Calculated properties

DFT (PBE) run on NaZnBi in P4/nmm finished: calculated density = 6.13 g/cm^3, formation energy ΔE_cp relative to the most competing phases = 8 meV/atom, atomisation energy per atom = 1.78 eV per atom, total DOS at the Fermi energy = 0.18 per eV per atom
r2SCAN+rVV10 run on Sr2ScO3I in P4/nmm finished: incompressibility = 47 GPa
DFT (r2SCAN) run on NaB5C in P4mm, no spin finished: V/N = 9.6 Å^3/atom
DFT (PBE) run on CuBe3 in P3m1 finished: G = 115 GPa, Young's modulus of elasticity = 268 GPa
DFT (r2SCAN) run on D022 tantalum trialuminide finished: E_f = -0.37 eV per atom [experiment: formation enthalpy -95.3 kJ/mol (298 K, Knudsen effusion mass spectrometry)]
DFT (r2SCAN) run on LiMnFe2O4 in I-4m2 finished: calculated density = 5.16 g/cm^3, atomisation energy per atom = 4.92 eV per atom, total DOS at the Fermi energy = 0.438 per eV per atom
the learned potential PET-OMATPES, at its own relaxed structure and not DFT's run on CaMnSiTe4 in I-4 finished: MLIP-relaxed volume = 32.14 Å^3/atom, ML-potential energy of formation for structures optimised with the same potential = -0.722 eV per atom, MLIP energy above competing phases (MLIP-relaxed structures) = 70 meV/atom
DFT (r2SCAN) run on Li3EuMoN4 in P-43m finished: calculated density = 4.37 g/cm^3, atomisation energy per atom = 4.27 eV per atom, total DOS at the Fermi energy = 0.865 per eV per atom
r2SCAN+U run on Co2Mn3F10 in C2/m finished: E_f = -2.68 eV per atom
DFT (r2SCAN) run on Zr5NiSn3 in P63/mcm finished: V/N = 21.0 Å^3/atom
DFT (r2SCAN) run on LaMgCo4 in P63mc finished: maximum local moment m_max = 1.74 μ_B, magnetisation μ_0M = 0.71 T, magnitude of the spin polarization at the Fermi level = 57 %, energy of the lowest non-ferromagnetic order relative to the ferromagnetic state = 22.6 meV per magnetic atom
DFT (r2SCAN) run on Li4CuZnO4 in Pmm2 finished: energy of the lowest non-ferromagnetic order relative to the ferromagnetic state = -2 meV per magnetic atom
hybrid DFT (HSE06) run on LiMgAlH6 in P-31c finished: calculated VBM–CBM gap = 4.50 eV
hybrid DFT (HSE06) run on CsAuTe2 in P4/mbm finished: calculated minimum direct band gap = 1.76 eV
DFT (PBE) run on half-Heusler ScNiSb finished: V/N = 19.1 Å^3/atom
r2SCAN+rVV10 run on spinel Lu2CdS4 finished: calculated density = 5.87 g/cm^3, formation energy ΔE_cp relative to the most competing phases = -24 meV/atom, atomisation energy per atom = 5.18 eV per atom [experiment: density 5.85 g/cm³ (spinel)]
hybrid DFT (HSE06) run on Ce3Y4O12 in R3 finished: calculated minimum direct band gap = 3.88 eV
HSE06 with spin-orbit coupling run on Cs2Au2Sb in P-3m1 finished: difference between the direct and fundamental band gaps (HSE06+SOC) = 0.23 eV, spin–orbit lowering of the HSE06 gap E_g = 0.19 eV
DFT (PBE) run on Ba5In4Te4S7 in Imm2 finished: calculated density = 4.76 g/cm^3, formation energy ΔE_cp relative to the most competing phases = -9 meV/atom, atomisation energy per atom = 3.81 eV per atom
DFT (r2SCAN) run on Ca(BH4)2 in C2 finished: formation energy ΔE_cp relative to the most competing phases = 24 meV/atom
DFT (r2SCAN) run on silver bismuthate (AgBiO3) in Im-3 finished: magnetic moment = 0.00 μ_B/atom
DFT (PBE) run on MgHf3OsRh3 in P4/nmm finished: calculated density = 13.01 g/cm^3, atomisation energy per atom = 6.58 eV per atom, total DOS at the Fermi energy = 0.59 per eV per atom
r2SCAN+D4 run on sulfur hexachloride (SCl6) in I-4 finished: V/N = 29.1 Å^3/atom
DFT (r2SCAN) run on CsAuO2 in I41/amd finished: calculated minimum direct band gap = 2.19 eV
DFT (PBEsol) run on LiFe5O8 in F-43m, compare: structure finished: V_0 (PBEsol) = 9.09 Å^3/atom, PBEsol formation enthalpy ΔH_f at 0 K = -1.376 eV per atom, PBEsol max. site moment = 3.12 μ_B [experiment: LiFe5O8 (P4332): volume 10.28 Å³/atom (diffraction)]
r2SCAN+rVV10 run on Cs2CaS2 in R-3m finished: V/N = 34.5 Å^3/atom
DFT (r2SCAN) run on KLa2NbO6 in P-31m finished: calculated density = 3.95 g/cm^3, atomisation energy per atom = 6.31 eV per atom
r2SCAN+rVV10 run on lithium fluorosulfate (LiSO3F) in C2/m finished: calculated smallest direct bandgap minus fundamental bandgap of an isolated layer = 0.00 eV, monolayer ionization potential = 8.44 eV, work function difference ΔΦ between the two faces of a free-standing layer = 0.00 eV, calculated band gap shift of the free-standing single layer relative to the bulk = 0.23 eV, net magnetic moment per unit area of a freestanding monolayer = 0 μB per nm²
DFT (r2SCAN) run on La2Pt3Zn14 in R-3m finished: magnetic moment = 0.00 μ_B/atom
r2SCAN+rVV10 run on CsCoMnS3 in C2221 finished: maximum local moment m_max = 3.35 μ_B, magnetisation μ_0M = 0.00 T
PBEsol against the same mixture run on K2Si4S9 in P1, compare: mixture finished: PBEsol energy relative to the mixture of competing phases = 52 meV/atom
DFT (PBE) run on Li4NiWO6 in C2 finished: maximum local moment m_max = 1.54 μ_B, magnetisation μ_0M = 0.22 T, energy of the lowest non-ferromagnetic order relative to the ferromagnetic state = 0.0 meV per magnetic atom